Simulation summary

calcite-type chromium borate, ISPIN = 1 / PW91 / computed energy gap 0.0 eV
rhombohedral Zr4CN3 (No. 166), under biaxial strain of -0.75% in the (10-10) plane / DFT-PBE / computed energy gap 0.0 eV
monoclinic W2Mo2Se7Te (No. 6) / hybrid DFT (HSE06) / computed energy gap 1.2 eV
PdMnSb (I-4m2) / DFT-PBE (remark: not the ground state) / computed energy gap 0.0 eV
trigonal WCrS2Se2 (No. 156) / DFT (LDA) (remark: doubtful: the gap is so narrow that the bands may be crossed or inverted) / computed energy gap 0.1 eV
cubic SrHfMoO6 (No. 216) / DFT (r2SCAN) / computed energy gap 1.7 eV
Hf2CSi (Pmmn), at 12 GPa / DFT (r2SCAN) / computed energy gap 0.0 eV
half-Heusler MgAuSn, P = 3 GPa / DFT-PBEsol / computed energy gap 0.0 eV
hawleyite (cadmium sulfide), under biaxial strain of +1.5% in the (111) plane / RPBE+D3 / computed energy gap 1.1 eV; vs measured: unstrained CdS (sphalerite, F-43m): band gap = 2.42 eV (298 K)
sphalerite-type cadmium telluride / GW (G0W0@PBE) / computed energy gap 1.4 eV; vs measured: band gap = 1.5 eV (sphalerite, at Γ)
anatase hafnium oxide / GW (G0W0@PBE) / computed energy gap 6.3 eV; vs measured: HfO2 (phase not stated): band gap = 5.8 eV (approximate value)
monoclinic TaNb3VN5 (No. 8), under biaxial strain of -2.4% in the (001) plane / DFT (r2SCAN) / computed energy gap 0.0 eV
MgCdAl4O8 (F-43m), +1.5% biaxial strain in the (001) plane / DFT-PBE / computed energy gap 3.4 eV
monoclinic MoW3Te8 (No. 6) / PBE+D3(BJ) / computed energy gap 0.0 eV
HfNbSe4, nanosheet / DFT-PBEsol / computed energy gap 0.0 eV
trigonal In2AsSb (No. 156), under biaxial strain of +1% in the (0001) plane / DFT-PBEsol / computed energy gap 0.0 eV; vs measured: InAs0.50Sb0.50 (alloy, zinc blende, F-43m): band gap = 0.11 eV (film, 5 K, magneto-infrared transmission)
InTaO4 (Cmmm) / DFT (r2SCAN) / computed energy gap 3.0 eV
orthorhombic BiVSe4 (No. 65) / DFT-PBE / computed energy gap 0.0 eV
tetragonal CdZnSeTe (No. 119) / PBE+D3 / computed energy gap 0.3 eV
platinum ditelluride, nanosheet / DFT (LDA) / computed energy gap 0.7 eV
trigonal Ga3Al3N5P (No. 156) / HSEsol / computed energy gap 0.0 eV
AlB2-type HfB2 (P6/mmm), +0.8% biaxial strain in the (0001) plane / DFT-PBEsol / computed energy gap 0.0 eV; vs measured: unstrained HfB2 (P6/mmm): band gap = 0 eV (a metal, no gap)
tetragonal zirconia (No. 137), under biaxial strain of +2.4% in the (001) plane / HSE06@PBE / computed energy gap 5.6 eV; vs measured: unstrained ZrO2 (tetragonal, P42/nmc): band gap = 5.8 eV
cubic magnesium germanide (No. 225), lattice parameters set to Mg2Sn values / PBE0@PBE / computed energy gap 1.2 eV; vs measured: unstrained Mg2Ge (antifluorite, Fm-3m): band gap = 0.54 eV (298 K, indirect)